Simulation summary

Crystal; Space group; System; Method; Remark; Result; expt.
Gd1 O6 Ta1 Ti1; P2_1/c; pair: Ta Ti; a learned potential; -; "minimum MLIP antisite pair formation energy (cells relaxed with the MLIP, not with DFT) 0.13 eV; MLIP energy of the most stable alternative ordering relative to the crystal (smallest cells, or any cell if clearly below the crystal, relaxed with the MLIP but not DFT) -2 meV per atom"; -
As6 Ir2 Ni4 Sr3; Immm; -; DFT-r2SCAN; -; magnetic moment 0.0 μB/atom; -
Ir2Pt2Zn; R-3m; -; DFT (LDA); -; incompressibility 305 GPa; -
Bi1 F5 In2 O2; Cmc2_1; interstitial H (H(i)); the study of a defect in DD-RSH-CAM (with r2SCAN+rVV10's lattice and size correction); -; "E_C − E_D of interstitial hydrogen (DD-RSH-CAM) 0.58 eV; DD-RSH-CAM acceptor ionisation energy of the defect, measured from the valence band edge 4.58 eV; distance of the deepest charge transition level from the closer band edge, calculated with DD-RSH-CAM 0.58 eV; DD-RSH-CAM formation energy of H_i⁺ at the VBM referenced to H2 gas -3.31 eV"; -
BaCN2; I4/mcm; -; r2SCAN+rVV10; -; formation energy -1.0 eV atom⁻¹; BaCN2 (phase not stated): formation enthalpy = -63.6 kcal/mol (298 K)
Ge1 Th1; P6_3/mmc; (10-13) slab; DFT-r2SCAN; -; surface formation energy 1.3 J/m²; -
Sc4RuCl6; Pbam; (210) surface; r2SCAN+rVV10; may be polar; surface formation energy 0.3 J/m²; -
VMoO5; Pnma; -; DFT-r2SCAN; the magnetic order is undecided; magnetic moment 0.1 μB/atom; -
Ba2 Ca2 H5 Rb1 S4 Sr2; C2/m; -; DFT-r2SCAN; -; volume 24 Å3/atom; -
Ta2W3Au2; I4/mmm; -; DFT-PBEsol; -; formation energy -0.1 eV atom⁻¹; -
Al2 Dy5 Ir2 Zr3; F-43m; -; DFT-r2SCAN; -; incompressibility 85 GPa; -
Cu1 La1 Se1 Te1; P2_1/c; -; DFT-HSE06; -; "calculated min. direct gap 1.02 eV; calculated fundamental gap including spin–orbit effects 0.81 eV"; -
Mo3Te4; R-3; -; r2SCAN+rVV10; -; formation energy -0.3 eV atom⁻¹; -
B1 C4 P1 Si4; R3m; -; G₀W₀@r2SCAN; -; "minimum vertical band gap from one-shot GW with spin-orbit coupling 3.14 eV; smallest vertical gap minus band gap by single-shot GW including spin-orbit effects 1.98 eV"; -
BiTa3O9; P-3m1; -; DFT-r2SCAN; -; "density 8.09 g/cm3; E_hull (compound itself excluded from the hull) 79 meV per atom; atomization energy per atom 6.69 eV atom⁻¹"; -
CuAl2-type Cr2B; -; (310) slab, non-spin-polarized; DFT-r2SCAN; -; E_vac − E_F 4.7 eV; Cr2B (phase not stated): work function = 2.46 eV (thermionic emission)
Au4 Pd5 Sn1; P4/m; (310) slab; DFT-r2SCAN; -; surface formation energy 1.3 J/m²; -
Cr1 Nb2 O10 Si1; P-4; -; r2SCAN+rVV10; -; volume 12 Å3/atom; -
InGa3O6; P-1; -; DFT-r2SCAN; -; "density 6.13 g/cm3; E_hull (compound itself excluded from the hull) 12 meV per atom; atomization energy per atom 4.81 eV atom⁻¹"; -
Ca3IrN; Cmcm; (130) surface; DFT-r2SCAN; -; surface formation energy 0.7 J/m²; -
CdTiO3; R3c; -; DFT-HSE06; -; "calculated min. direct gap 4.11 eV; calculated fundamental gap including spin–orbit effects 4.10 eV"; "CdTiO3 (phase not stated): band gap = 2.8 eV; CdTiO3 (Pnma): band gap = 2.8 eV (powder, diffuse reflectance)"
Bi1 O3 Tl1; Pca2_1; -; DFT-HSE06; -; calculated min. direct gap 1.81 eV; -
O4 Sb1 Sc1; P2/c; -; r2SCAN+rVV10; -; formation energy -2.6 eV atom⁻¹; -
Ce2Ta2C3; C2/m; (31-1) surface; DFT-PBEsol; -; surface formation energy 1.6 J/m²; -